Simulation summary

At the PBE+D3(BJ) level, Pb2RbCsCl6 (P4/mmm, No. 123) shows a CBM effective mass of 0.26 m₀.
At the PBE level, EuAl2Si2 (P-3m1) (+1.5% uniaxial strain along [0001]) shows a volume of 21.5 A^3/atom. When unstrained EuAl2Si2 (P-3m1) is measured, the volume is 21.98 Å³/atom (293 K, diffraction).
According to MACE-MPA-0 (machine-learned potential), NiAs-type nickel bismuthide ((11-20) plane strained biaxially by -1.6%) has an energy difference ΔE with respect to the unstrained lattice of 4.583 meV per atom and a mean biaxial stress (tension positive) of -2.365 GPa.
At the PBE level, Pb3S2Se (P-3m1, No. 164) shows a formation enthalpy of -0.55 eV per atom.
According to r2SCAN, Pt3Ni4 (C2/m) (spins ferromagnetic) has an electronic density of states near the Fermi level (within about 0.4 eV) of 0.995 states/eV per atom, a spin polarization around the Fermi energy of -60.74 % and a largest on-site spin moment of 0.944 Bohr magnetons.
According to PBEsol, ZrHf3O8 (I-42m, No. 121) has a theoretical direct gap E_g,dir of 4.469 eV.
According to LDA, AlGa4P2As3 (R3m, No. 160) ((0001) plane strained biaxially by -1%) (remark: doubtful) has a CBM effective mass of 0.09 m₀.
At the LDA level, InGaN2 (P3m1) shows a theoretical direct gap E_g,dir of 0.445 eV. Experimentally, In0.5Ga0.5N (alloy, wurtzite, P63mc) has a band gap of 1.75 eV (film, 295 K, optical absorption).